hexagonal HfTiN2 (space group P-6m2) by DFT-PBEsol → volume 10.4 Å³/atom
cubic Cu3Ni(111) surface (space group Pm-3m), slab thickness = 4.1 Å by EAM (force field) → surface energy 1.55 J/m2
Pd5PtGe3 (space group Amm2) by DFT-PBEsol → volume 14.9 Å³/atom
zinc-blende CdTe (space group F-43m), (110) surface, 6.8 Å film by DFT-PBEsol → ionization energy 5.21 eV; vs experiment: ionisation energy 5.78 eV ((110) face)
Nb5C2N3 (space group Cm) by DFT-r2SCAN → lattice constant a 7.726 Å, lattice constant b 2.992 Å, lattice constant c 10.03 Å
TaC (space group I4/mmm), neutral O interstitial, under -1.6% of biaxial strain in the (001) plane, 32-atom cell, C-rich by DFT-r2SCAN (remark: doubtful: it includes the strain energy of another functional's geometry) → formation energy 2.42 eV
monoclinic In4SeS3 (space group Pm) by optB86b-vdW → hole mass (harmonic mean over directions) 0.329 m_e
monoclinic GeSi2N4 (space group P2_1/m), point defect C_N (site 3 of 4), substitution level 1/16 by DFT (LDA) → net spin moment of the cell 0.999 μB, largest spin moment on one atom 0.340 μB
tetragonal Zn4HfSiO8 (space group I-4), point defect Zn_i×, 28-site supercell, all Δμ = 0 relative to the elemental phases by MACE-MPA-0 (machine-learned potential) → formation energy 2.65 eV
tetragonal HfSiSe (hafnium silicon selenide) (space group P4/nmm) by revTPSS (remark: doubtful: it includes the strain energy of another functional's geometry) → formation energy -1.11 eV/atom
alpha-quartz SiO2 (space group P3221) by rigid-ion Morse (force field) → volume 12.7 Å³/atom; vs experiment: volume 12.56 Å³/atom (298 K, diffraction)
rhombohedral NaSbTe2 (space group R-3m), point defect V_Te×, supercell size: 28 atoms by LAK → calculated widest gap near the Fermi level 0.765 eV, calculated gap between filled and empty levels 0.765 eV; vs experiment: undoped NaSbTe2 (alloy, Fm-3m): band gap 0.47 eV